Computed values

Ca2MoO5 (C2, #5), at 600 K; r²SCAN; lattice thermal conductivity (a): 3.0 W/(m K); lattice thermal conductivity (b): 2.2 W/(m K); lattice thermal conductivity (c): 3.3 W/(m K)
GeSb2Te4 (R3m), at 300 K; r2SCAN+rVV10; lattice thermal conductivity: 1.3 W/(m K); isotopically pure lattice thermal conductivity: 1.4 W/(m K); lattice thermal conductivity in 100 nm grains: 1.1 W/(m K); lattice thermal diffusivity: 1.0 mm²/s; isochoric heat capacity: 1.29 MJ/(m³ K); heat capacity weighted anharmonic linewidth percent of frequency: 2.6 [measured: GeSb2Te4 (alloy, R-3m): thermal conductivity = 1.4 W/(m K) (in the basal plane, 300 K, less the electrons' part, total conductivity less Wiedemann-Franz electronic part)]
Ba3PdSn2O9 (P-3m1, #164), at 300 K; r²SCAN; lattice thermal conductivity: 2.7 W/(m K); isotopically pure lattice thermal conductivity: 2.7 W/(m K); lattice thermal conductivity in 100 nm grains: 2.4 W/(m K); lattice thermal diffusivity: 1.1 mm²/s; isochoric heat capacity: 2.52 MJ/(m³ K); heat capacity weighted anharmonic linewidth percent of frequency: 5.1
orthorhombic calcium chloride (Pnnm, #58), at 300 K; r2SCAN+rVV10; lattice thermal conductivity: 2.5 W/(m K); isotopically pure lattice thermal conductivity: 2.6 W/(m K); lattice thermal conductivity in 100 nm grains: 2.2 W/(m K); lattice thermal diffusivity: 1.8 mm²/s; isochoric heat capacity: 1.43 MJ/(m³ K); heat capacity weighted anharmonic linewidth percent of frequency: 3.2 [measured: thermal conductivity = 0.04 W/(cm K)]